Calculated properties

[SevenNet-0 (machine-learned potential)] BeCdZn2TeSe3 (Pm) (remark: without LO-TO splitting): highest zone-center phonon = 505 cm⁻¹
[WC] Zr3NbAl2C2 (P3m1): formation energy = -0.70 eV per atom
[HSE06] L12-ordered CoPt3: elastic constant C44 = 117.9 GPa, largest spin moment on one atom = 2.502 μB, Poisson's ratio (Hill average) = 0.336, longitudinal speed of sound in a polycrystal = 4.255 km/s, transverse speed of sound in a polycrystal = 2.114 km/s, elastic Debye temperature = 288.8 K; vs experimental value: C44 = 102 GPa (L12 ordered (Cu3Au type), single crystal, 300 K, inelastic neutron scattering), ordered moment = 1.64 μB (for Co, polarized neutron diffraction)
[r2SCAN] Ga7P2As2Sb3 (R3m): density = 5.144 g/cm³, mean distance to the nearest neighbour = 2.463 Å, lattice constant a = 4.109 Å, lattice constant c = 70.54 Å, mean distance from the Ga site to its 4 nearest neighbours = 2.520 Å